monoclinic Mo₂WN₃ in C2/m, ordered C2/m structure with 50% unlike-atom pairs by LAK -> N(E) within ~0.4 eV of E_F 0.440 states/eV per atom
beta-pyrochlore Os₂RbO₆, -0.75% (001) biaxial strain by WC -> N(E) within ~0.4 eV of E_F 0.597 states/eV per atom
cubic MoGe in P2₁3 by rev-vdW-DF2 -> N(E) within ~0.4 eV of E_F 0.723 states/eV per atom
hexagonal ScB₅N₆ in P6̄m2 by LDA -> N(E) within ~0.4 eV of E_F 0.119 states/eV per atom
orthorhombic Ni₃CoSi₈ in Cmmm, uniaxial strain ∥ [001]: -3% by vdW-DF -> N(E) within ~0.4 eV of E_F 0.224 states/eV per atom
monoclinic ordered NiGe₀.₂₅Si₀.₇₅ in P2₁, at 6 GPa by PBE -> N(E) within ~0.4 eV of E_F 0.302 states/eV per atom
trigonal ordered SnMoS₀.₅Se₃.₅ in P3m1, biaxially strained by +1.6% in the (112̄0) plane, cell otherwise fixed by LDA -> N(E) within ~0.4 eV of E_F 0.380 states/eV per atom
hexagonal cupric telluride in P6₃/mmc by LDA -> N(E) within ~0.4 eV of E_F 0.307 states/eV per atom
monoclinic Ag₅In₃O₄ in C2/m, at 12 GPa by PBEsol -> N(E) within ~0.4 eV of E_F 0.316 states/eV per atom
monoclinic Ga₂B₄N₅As in Cm by PBE (remark: doubtful) -> N(E) within ~0.4 eV of E_F 0.106 states/eV per atom
hexagonal In₂Pt₃ in P6₃/mmc, uniaxial strain ∥ [0001]: -0.75% by rev-vdW-DF2 (remark: doubtful) -> N(E) within ~0.4 eV of E_F 0.203 states/eV per atom
monoclinic VWTaTiC₂ in Pm, +2.25% axial strain along [100] at fixed cross-section by PBE -> N(E) within ~0.4 eV of E_F 0.500 states/eV per atom, total energy per atom referenced to zero strain 8.237 meV per atom, σ_uniaxial (tensile > 0) 9.531 GPa
orthorhombic NbV₂TiSe₈ in Cmm2 by BLYP -> N(E) within ~0.4 eV of E_F 0.610 states/eV per atom, near-E_F spin polarization 42.19 %, highest spin moment of any atom 1.248 μ_B
C14 Laves phase TiFe2 in P63/mmc by WC -> N(E) within ~0.4 eV of E_F 1.296 states/eV per atom, near-E_F spin polarization -10.22 %, highest spin moment of any atom 0.893 μ_B; vs experimental value: ordered moment = 1.4 μB (for Fe, the largest, on the 6h site, at 4 K)
monoclinic Fe₃Mn₃HfSiGe₅ in P2 by AM05 -> N(E) within ~0.4 eV of E_F 0.717 states/eV per atom, near-E_F spin polarization -24.68 %, highest spin moment of any atom 1.740 μ_B
TiHf2NbSi8 in Pmm2 by PBE -> N(E) within ~0.4 eV of E_F 0.350 states/eV per atom
Co3Ni4Sn4 in P3m1 by PBEsol -> N(E) within ~0.4 eV of E_F 0.964 states/eV per atom, near-E_F spin polarization -2.28 %, highest spin moment of any atom 0.381 μ_B
FeB-type titanium monosilicide in Pnma by LDA -> N(E) within ~0.4 eV of E_F 0.390 states/eV per atom
AgCuAl3 in P3m1, -2.4% biaxial strain in the (0001) plane, other dimensions held by PBEsol -> N(E) within ~0.4 eV of E_F 0.262 states/eV per atom, total energy per atom referenced to zero strain 14.76 meV per atom, average in-plane stress (σ_xx + σ_yy)/2 (tensile > 0) -6.512 GPa
rhombohedral ordered Hf₀.₂Zr₀.₈Se₂ in R3̄m by PBE (remark: doubtful) -> N(E) within ~0.4 eV of E_F 0.352 states/eV per atom
monoclinic Pb₅Ge₇ in Cm, constrained to the Sn₅Ge₇ lattice by PBE -> N(E) within ~0.4 eV of E_F 0.429 states/eV per atom
TiTaNbAl9 in Fmm2, +1.5% shear strain between [001] and [010] by r2SCAN -> N(E) within ~0.4 eV of E_F 0.252 states/eV per atom, total energy per atom referenced to zero strain 1.241 meV per atom, σ_shear 1.698 GPa
orthorhombic MnPBr in Pca2₁, ISPIN = 1 by LDA (remark: doubtful) -> N(E) within ~0.4 eV of E_F 1.230 states/eV per atom
CuAu-I-type PdMn by rSCAN -> N(E) within ~0.4 eV of E_F 0.349 states/eV per atom, highest spin moment of any atom 3.999 μ_B; vs experimental value: PdMn (CuAuI type, P4/mmm): ordered moment = 4.4 μB (for Mn, 298 K, neutron diffraction)
hexagonal MoTiN₂ in P6̄m2, ordered P6̄m2 structure with 12% unlike-atom pairs by PBE -> N(E) within ~0.4 eV of E_F 0.441 states/eV per atom
tetragonal pentatungsten trisilicide by PBE -> N(E) within ~0.4 eV of E_F 0.555 states/eV per atom
monoclinic Zr₂HfN₃ in C2/m, C2/m ordering by PBE -> N(E) within ~0.4 eV of E_F 0.314 states/eV per atom
Hf4GaN3 in P63/mmc by LAK -> N(E) within ~0.4 eV of E_F 0.210 states/eV per atom
In3SbBi2 in Pmm2, -2% biaxial strain in the (001) plane by PBEsol (remark: doubtful) -> N(E) within ~0.4 eV of E_F 0.259 states/eV per atom
cubic FeNi₄CuS₈ in F4̄3m by LAK -> N(E) within ~0.4 eV of E_F 0.521 states/eV per atom
trigonal ordered W₀.₃₇₅Mo₀.₆₂₅N in P3̄m1, uniaxial strain ∥ [11̄00]: -1% by r2SCAN -> N(E) within ~0.4 eV of E_F 0.350 states/eV per atom, total energy per atom referenced to zero strain 1.823 meV per atom, σ_uniaxial (tensile > 0) -5.603 GPa
monoclinic Pt₃NbSe₈ in P2/m by PBE+D3(BJ) -> N(E) within ~0.4 eV of E_F 0.400 states/eV per atom